First-principles data

C4Cl3CoO4Ge in R3 by HSE06+D3 -> mean electron effective mass 2.75 m_e
MoWSi4 in P4/nmm, +2% isotropic strain within the (001) plane by WC -> density of states within about 0.4 eV of the Fermi level 0.116 states/eV per atom
ScAlO3 in P21/m by GGA-PBEsol -> static dielectric constant 10
InScN2 in P-3m1 by HISS -> theoretical smallest direct gap 2.754 eV, hole mass (harmonic mean over directions) 0.911 m_e
TiAgB in P-3m1 by r²SCAN -> density 7.008 g/cm³, mean distance to the nearest neighbour 2.314 Å, lattice constant a 3.011 Å, lattice constant c 10.05 Å, mean distance from the Ag site to its 12 nearest neighbours 2.956 Å
Pb4Sn3S6Se in Cm, under uniaxial strain of -2% in the [010] direction by HSE (remark: doubtful: the cells may differ in a second way, such as a distortion that only some of them made, so their differences needn't come from the stated change) -> lattice constant a 14.34 Å, lattice constant c 12.61 Å, shortest distance from Pb to its first shell of neighbours 2.824 Å, longest distance from Pb to its first shell of neighbours 3.205 Å, mean transverse strain 0.884 %
Y3C2 in R-3m, +0.8% isotropic strain within the (11-20) plane by GGA-PBEsol -> density of states within about 0.2 eV of the Fermi level 0.371 states/eV per atom, energy relative to the unstrained cell 0.980 meV/atom, mean in-plane stress, positive in tension 0.971 GPa
Cr3Fe5 in Cmmm by PET-OMat-S (machine-learned potential) -> volume 11 Å³/atom
CaOF in C2/m by HSEsol+SOC -> elastic Debye temperature 541.1 K
La5BiSe4 in I4/m by GGA-PBEsol -> density of states within about 0.2 eV of the Fermi level 0.545 states/eV per atom
MoWSi2C4 in P3m1 by r²SCAN -> density of states within about 0.2 eV of the Fermi level 0.420 states/eV per atom
MgLa2 in I4/mmm by SevenNet-0 (machine-learned potential) (remark: doubtful: it relaxed to a cell whose proportions differ from the given one's by over 8%) -> bulk modulus 33 GPa
AlB4N5 in I-4, under uniaxial strain of +3% in the [001] direction by HSE -> volume 7 Å³/atom
Na2Li2SrP2 in R-3m by rSCAN -> theoretical smallest direct gap 1.688 eV
La3Cu2Sn4 in C2/m, +1% biaxial strain in the (100) plane by HISS -> density of states within about 0.2 eV of the Fermi level 0.302 states/eV per atom, energy relative to the unstrained cell 2.679 meV/atom, mean in-plane stress, positive in tension 1.576 GPa
Mg3Pb4S7 in R-3m by GGA-PBEsol -> density of states within about 0.4 eV of the Fermi level 0.045 states/eV per atom
Ge3Cl2Br4 in P-3m1, +1.2% isotropic strain within the (0001) plane by GLLB-SC (remark: doubtful: the result may have an error that comes from the set-up or the analysis) -> mean electron effective mass 0.56 m_e
Ca2AgCuS2F2 in P-4m2 by rSCAN -> mean electron effective mass 0.37 m_e
CaInCl3 in R3m by HSE -> volume 32 Å³/atom
Ta2HfSiC4 in P3m1 by PET-OMat-S (machine-learned potential) -> formation energy -0.1 eV/atom
Ba3LaTa4Ir4 in I4mm, fixed Ba3SrTa4Ir4 cell by r²SCAN -> mean distance to the nearest neighbour 2.890 Å, mean distance from the La site to its 14 nearest neighbours 3.697 Å
CsZn4As3 in P4/mmm by MS1 -> volume 23 Å³/atom; vs measured: volume = 23.08 Å³/atom (200 K, diffraction)
NpBr4 in I41/amd, +1.5% isotropic strain within the (100) plane by GGA-PBEsol (remark: doubtful) -> density of states within about 0.2 eV of the Fermi level 1.505 states/eV per atom, spin polarisation near the Fermi level 100 %
C7H8N4Te in P21, -2% isotropic strain within the (010) plane by r²SCAN+D3(BJ) -> volume 11 Å³/atom
FeMnCo2Pd8 in P-31m by GGA-PBEsol -> net magnetic moment 1.1 μB/atom
Rb2MnH4 in I4/mmm, fixed Rb2MgH4 cell by LDA -> net magnetic moment 0.6 μB/atom
Nb8V in I4/mmm by GGA-PBEsol -> theoretical band gap 0.0 eV
KLiCdO2 in C2/m by GGA-PBEsol (remark: doubtful) -> hole mass (harmonic mean over directions) 2.347 m_e
ZrTiGe2O8 in I-4, -1.2% isotropic strain within the (001) plane by PBEsol+DMFT -> largest lasting moment of a d shell in the paramagnet 0.000 μB, largest instantaneous moment of a d shell 1.153 μB
FeAu2In in Pmmm, +1.5% uniaxial strain along [100] by GGA-PBEsol -> volume 17 Å³/atom
LuSe in P63/mmc by BEEF-vdW (remark: doubtful: it includes the strain energy of another functional's geometry) -> formation energy -1.5 eV/atom
Pt10PbGe in Pmmm, fixed Pt10SnPb cell by HSE -> density of states within about 0.4 eV of the Fermi level 0.578 states/eV per atom